low-temperature monoclinic BiPO4: theory against experiment

Highest zone-center phonon (calculated without LO-TO splitting): measured: 1076 cm⁻¹ (FTIR of powder) | calculated: DFT (r2SCAN) 1068 cm⁻¹
Bulk modulus: measured: 101 GPa (monazite-type monoclinic (phase II), 300 K, high-pressure powder XRD); 117 GPa (high-pressure powder X-ray diffraction) | calculated: hybrid DFT (HSE06) 94 GPa; r2SCAN+rVV10 117 GPa; DFT (r2SCAN) 108 GPa
Formation energy: measured: -1173 kJ/mol, or -2.026 eV/atom (formation enthalpy, monoclinic) | calculated: r2SCAN+rVV10 -2.152 eV/atom; SevenNet-0 (machine-learned potential) -1.983 eV/atom; DFT (r2SCAN) -2.089 eV/atom; PBE+D4 -1.881 eV/atom; DFT-PBEsol -2.007 eV/atom; hybrid DFT (HSE06) -1.964 eV/atom